DFT results

According to PBE, W (space group Im-3m) has a volume of 16 Å³/atom. In the lab, it shows a volume of 15.85 Å³/atom (diffraction). According to PET-OMat-S (machine-learned potential), ilmenite-type LiNbO₃ (space group R-3) has a volume of 12 Å³/atom. Experimentally, LiNbO3 (R-3) has a volume of 11.26 Å³/atom (diffraction). At the SevenNet-l3i5 (machine-learned potential) level, InGa₅As₂PSb₃ (space group Cm) shows a volume of 27 Å³/atom. According to PBEsol, ordered BaSi₀.₅Ge₀.₅O₃ (space group P2₁) has a volume of 16 Å³/atom. According to PET-OMat-S (machine-learned potential), AgGaNBr (space group R3m) has a volume of 18 Å³/atom. At the rVV10 level, SnWS2Se2 (space group P-6m2) shows a volume of 22 Å³/atom. According to LDA, As₂Se₃ (space group C2/m) has a volume of 22 Å³/atom. In experiments on it, the volume is 23.13 Å³/atom (diffraction). According to vdW-DF-C09, ZrSSe (space group P3m1) has a volume of 23 Å³/atom. At the r2SCAN level, K3NaAg8S6 (space group Cm) shows a volume of 22 Å³/atom. According to PET-OMat-S (machine-learned potential), Pd2HgTe3 (space group P-3m1) has a volume of 26 Å³/atom. At the PET-MAD-S 1.6 (machine-learned potential) level, PdCd₃ (space group Pm-3m) shows a volume of 19 Å³/atom. According to r²SCAN+D4, SrCu₂O₃ (space group Pmmn) has a volume of 13 Å³/atom. At the PBEsol level, ordered Sn₀.₂₅Ge₀.₇₅ (space group C2/m) shows a volume of 26 Å³/atom. At the PBE level, CoNiSi₄ (space group C2/m) shows a volume of 13 Å³/atom. According to PBE, AlSb (space group I-4m2) has a volume of 23 Å³/atom. In experiments on AlSb (F-43m), the volume is 28.86 Å³/atom (diffraction). At the PBE level, NiRu₃Si₈ (space group Pm-3m) shows a volume of 15 Å³/atom. According to PBE, Cd₂ZnS₃ (space group P3m1) has a volume of 24 Å³/atom. According to PBE, ordered BaSr₀.₅Ca₁.₅Hg₂ (space group Pm) (remark: doubtful: it relaxed to a cell whose proportions differ from the given one's by over 8%) has a volume of 33 Å³/atom. At the rev-vdW-DF2 level, BP (space group P-6m2) shows a volume of 16 Å³/atom. Experiment gives BP (F-43m) a volume of 11.77 Å³/atom (diffraction). According to MACE-MPA-0 (machine-learned potential), Ni3In2Bi2 (space group C2/m) has a volume of 20 Å³/atom. At the SevenNet-l3i5 (machine-learned potential) level, Li2VCoP2 (space group P-4m2) shows a volume of 14 Å³/atom. According to PBEsol, Ba₂TiSnO₆ (space group P4/mmm) has a volume of 13 Å³/atom. According to MACE-MPA-0+D3(BJ) (machine-learned potential), Mg₅ZnO₆ (space group Cmmm) has a volume of 9 Å³/atom. At the optB88-vdW level, Cs₂Pt₃S₄ (space group Fmmm) shows a volume of 27 Å³/atom. As measured, it has a volume of 26.22 Å³/atom (diffraction).